Experimentally, IrO2 (P42/mnm) has a volume of 10.68 Å³/atom (diffraction).
Q: What does r²SCAN give for rutile-type iridium dioxide?
A: The cell volume per atom is 10.6 Å^3/atom.

When AlN (P63mc) at ambient pressure is measured, the volume is 10.43 Å³/atom (diffraction).
Task: estimate the GGA-PBEsol result for wurtzite AlN (P63mc) (at 4.5 GPa).
Answer: cell volume per atom 10.2 Å^3/atom

Task: estimate the PET-MAD-S 1.6 (machine-learned potential) result for ScAlN₂ (P4/mmm) (+1.2% axial strain in the [110] direction).
Answer: cell volume per atom 10.0 Å^3/atom

Task: estimate the r²SCAN result for Y₂ScInN₄ (P4mm).
Answer: cell volume per atom 13.5 Å^3/atom

Measurements on LiNbO3 (R-3) find a volume of 11.26 Å³/atom (diffraction).
Task: estimate the GGA-PBEsol result for ilmenite-type LN (R3̄).
Answer: cell volume per atom 11.0 Å^3/atom

As measured, unstrained AuZn (Pm-3m) has a volume of 15.58 Å³/atom (diffraction).
Task: estimate the CHGNet 0.3.0 (machine-learned potential) result for β′-AuZn (+0.8% (001) biaxial strain).
Answer: cell volume per atom 16.3 Å^3/atom

Measurements on unstrained ZnO (P63mc) find a volume of 11.90 Å³/atom (293 K, diffraction).
Task: estimate the GGA-PBEsol result for zinc(II) oxide (F4̄3m) (-1% (001) biaxial strain).
Answer: cell volume per atom 11.7 Å^3/atom

Task: estimate the GGA-PBEsol result for InGaBN₃ (Imm2).
Answer: cell volume per atom 10.4 Å^3/atom